DFT results

formula, space group, case, theory, mean atomic volume [Å^3/atom], experiment
NbO, Pm-3m, +3% biaxial strain in the (110) plane, DFT-LDA, 12.5, unstrained NbO (Pm-3m): volume = 12.44 Å³/atom (diffraction)
tetragonal Sn2CaS3, #139, -, optB88-vdW, 24.4, -
tetragonal Fe2Na2OS2, #139, -, WC, 15.9, -
orthorhombic Zr5Si, #65, -, BEEF-vdW, 21.1, -
trigonal Au2LaSrP2, #164, -2.4% axial strain in the [11-20] direction, r2SCAN meta-GGA, 22.6, -
monoclinic C2H6Zn, #14, under 2 GPa, r²SCAN+D3(BJ), 8.1, -
tetragonal In2ScYN4, #123, -, vdW-DF3-opt1, 12.8, -
monoclinic ordered Ti0.5Zr0.5S1.5Se0.5, #8, -, rVV10, 22.1, -
tetragonal CuNb, #123, -, r2SCAN meta-GGA, 14.8, -
trigonal Pd2LaBaP2, #164, under 6 GPa, r2SCAN meta-GGA, 21.4, -
tetragonal Cu2AuHf3, #123, -, SevenNet-l3i5 (machine-learned potential), 18.0, -
rhombohedral W3Ti2, #166, (0001) in-plane biaxial strain of +3%, SG4, 16.2, -
Ag2CdVTe4, I-42m, -1.5% uniaxial strain along [001], N12, 30.9, -
NaBa2TaO5, Immm, -, DFT (PBEsol), 16.9, -
orthorhombic PbCdCu2S2Te2, #42, under 2 GPa, DFT-LDA, 24.3, -
monoclinic Al2In2N3As, #6, (001) in-plane biaxial strain of -3%, r²SCAN+SOC, 14.8, -